Fe6CoNi2Si3 (Imm2) was studied in PBEsol, where its total magnetic moment per atom equals 1.19 Bohr magnetons per atom.
Within HSE06, SrCaZrPbO6 (R3) (-0.8% uniaxial strain along [1-100]) is found to have a computed E_gap of 3.93 eV.
Cu2HgGeSe3Te (Cm) was studied in r2SCAN, where its ΔEf equals -0.25 eV/atom.
SrLaAu2P2 (P-3m1) (-3.6% uniaxial deformation along [11-20], cell otherwise fixed) was studied in HSE06 (remark: without LO-TO splitting), where its top zone-centre optical mode equals 288 cm⁻¹.
Y2Sc6C (Fm-3m) (at the lattice parameters of Y2Sc6O) was studied in WC, where its density of states within about 0.2 eV of the Fermi energy equals 1.598 states/eV per atom.
Within r2SCAN, CdAg2TiS4 (I-4) is found to have a length of lattice vector a of 5.797 angstrom, a lattice parameter c of 11.11 angstrom, a mass density of 4.485 g cm⁻³ and an average nearest-neighbour interatomic distance of 2.381 angstrom.
Within HISS, AgGaI4 (I-4) (at 3 GPa) is found to have a computed E_gap of 3.31 eV.
Within r²SCAN+SOC, MgCd2ZnSSe3 (Pm) is found to have a cell volume per atom of 25.7 Å^3/atom.
ordered In0.75Al0.25As (I-42m) was studied in PET-OMat-S (machine-learned potential) (remark: without LO-TO splitting), where its top zone-centre optical mode equals 323 cm⁻¹.
Within PBEsol, AlB2N3 (P6_3mc) ((0001) biaxial strain, ε = -0.5%) is found to have a lowest zone-center optical phonon frequency (negative if imaginary) of 118.7 cm⁻¹, a κl,avg (300 K) of 118.0 W/(m·K), a lattice thermal conductivity perpendicular to the c axis at 300 K of 141.0 W/(m·K), a κph ∥ c at 300 K of 72.09 W/(m·K) and an average κL at 300 K (isotopically pure) of 126.0 W/(m·K).
HfFe2Pd9 (P-3m1) was studied in HSE06 (remark: not the ground state), where its total magnetic moment per atom equals 0.73 Bohr magnetons per atom.
WMo2 (P-1) ((010) biaxial strain, ε = +1.5%) was studied in r2SCAN (remark: without LO-TO splitting), where its top zone-centre optical mode equals 258 cm⁻¹.
Within LDA, Au2HfCl2Br4 (C2/m) (at the lattice parameters of Tl2HfCl2Br4) is found to have a computed minimum direct band gap of 1.023 eV.
Within r2SCAN, CaAg4P2 (Cmmm) ((001) biaxial strain, ε = +1.6%) is found to have a cell volume per atom of 18.6 Å^3/atom.
Within PBEsol, ZnSn5 (Cmmm) (remark: without LO-TO splitting) is found to have a top zone-centre optical mode of 130 cm⁻¹.
BeCuAgSnTe4 (I-4) was studied in r2SCAN, where its mass density equals 5.879 g cm⁻³, its average nearest-neighbour interatomic distance equals 2.556 angstrom, its length of lattice vector a equals 6.182 angstrom, its lattice parameter c equals 11.97 angstrom, its Cu–neighbour distance averaged over the 4 closest atoms equals 2.588 angstrom and its Ag–neighbour distance averaged over the 4 closest atoms equals 2.770 angstrom.
Within PBEsol, ordered LaGe0.5Si0.5 (Pmc2_1) is found to have a room-temperature resistivity of 63.1 μΩ·cm.
Sr2Ca4TeSe5 (C2) (strained +1.12% in shear between [100] and [010]) was studied in r2SCAN, where its lowest zone-center optical phonon frequency (negative if imaginary) equals 83.68 cm⁻¹.
CsO3Br (R3m) was studied in LDA, where its computed E_gap equals 3.15 eV.
Within HSE03, Sc2Ni2Ge (Immm) (remark: without LO-TO splitting) is found to have a top zone-centre optical mode of 270 cm⁻¹.
In2Ga2AsP2Sb (P2) ((100) biaxial strain, ε = +2%) was studied in HISS, where its computed E_gap equals 0.77 eV.
Within PBEsol+U, ordered Mg0.25Zn0.75Te (Pm) is found to have a computed E_gap of 1.45 eV. Experimentally, Mg0.25Zn0.75Te (alloy, F-43m) has a band gap of 2.4 eV (UV-vis-NIR transmittance).
Within r2SCAN, KLiHgTe2 (I-4m2) is found to have a ΔEf of -0.87 eV/atom.
Within LDA+SOC, K2AgIrH6 (P-3m1) (remark: without LO-TO splitting) is found to have a top zone-centre optical mode of 1979 cm⁻¹.